{"formula": "WSeS", "sg": "#8", "case": "under biaxial strain of +1% in the (001) plane", "xc": "GFN1-xTB (tight binding)", "volume [Å³ per atom]": 18.1}
{"formula": "cubic BaF2", "sg": "#225", "case": "[111] axis strained uniaxially by -0.8%", "xc": "PBEsol0", "computed smallest direct gap [eV]": 9.376, "measured": "unstrained BaF2 (Fm-3m): smallest direct gap = 11.0 eV (far-UV reflectance)"}
{"formula": "PbSO3", "sg": "P21/m", "case": "+1.5% biaxial strain in the (010) plane", "xc": "GGA-PBEsol", "hole mass (harmonic mean over directions) [m_e]": 3.094, "energy relative to the unstrained cell [meV/atom]": 1.796, "mean in-plane stress, positive in tension [GPa]": 1.587}
{"formula": "InPGe", "sg": "#194", "xc": "r²SCAN+D3(BJ)", "volume [Å³ per atom]": 21.9}